Calculated properties

In the lab, TlAuCl4 (C2/c) shows a volume of 28.26 Å³/atom (diffraction). optB86b-vdW predicts that thallium tetrachloroaurate [C2/c] has a mean atomic volume of 27.5 Å3/atom.